{"compound": "KLa3NiPtTe3", "space_group": "P-3m1", "method": "r2SCAN+rVV10", "average volume per atom [Å3/atom]": 30.9}
{"compound": "Zr₅SnB₈Bi", "space_group": "P3m1, No. 156", "method": "r2SCAN+rVV10", "average volume per atom [Å3/atom]": 13.5}
{"compound": "pyrochlore Y2Ti2O7", "space_group": "Fd-3m", "measured": "volume 11.70 Å³/atom (293 K, diffraction)", "method": "DFT (PBEsol)", "average volume per atom [Å3/atom]": 11.5}
{"compound": "WMo₂C₂O₂", "space_group": "R-3m, No. 166", "method": "DFT (PBEsol)", "average volume per atom [Å3/atom]": 11.3}
{"compound": "KNaSb₂F₁₀", "space_group": "P1, No. 1", "method": "r2SCAN+rVV10", "average volume per atom [Å3/atom]": 15.8}
{"compound": "GdAgMg₈Hg₂₂Te₃₂", "space_group": "Cm, No. 8", "method": "r2SCAN+rVV10", "average volume per atom [Å3/atom]": 34.1}
{"compound": "BaCu₂SnS₄", "space_group": "Ama2, No. 40", "method": "DFT (r2SCAN)", "average volume per atom [Å3/atom]": 23.5}
{"compound": "Zr3NiSi3", "space_group": "C2/m", "method": "DFT (r2SCAN)", "average volume per atom [Å3/atom]": 16.5}